{"compound": "YAuOS", "space_group": "Cmme", "system": "+2% biaxial strain in the (001) plane", "method": "DFT-PBEsol", "strain energy per atom [meV atom⁻¹]": 6.396, "avg. in-plane stress (+ = tension) [GPa]": 2.955}
{"compound": "AsGaO₃", "space_group": "P4mm", "method": "MS2", "electron band mass [m_0]": 0.31}
{"compound": "B20 MnSi", "space_group": "P213", "method": "AM05", "density of electronic states g(E) within roughly 0.2 eV on either side of the Fermi level [states/eV per atom]": 0.735, "spin polarization near the Fermi level [%]": -31.70, "largest atomic spin magnetic moment [μB]": 0.932, "measured": "ordered moment 0.4 μB (for Mn, roughly, in the limit of 0 K)"}
{"compound": "GeBiSbTe4", "system": "sheet", "method": "DFT-PBEsol", "ΔHf [eV per atom]": -0.11}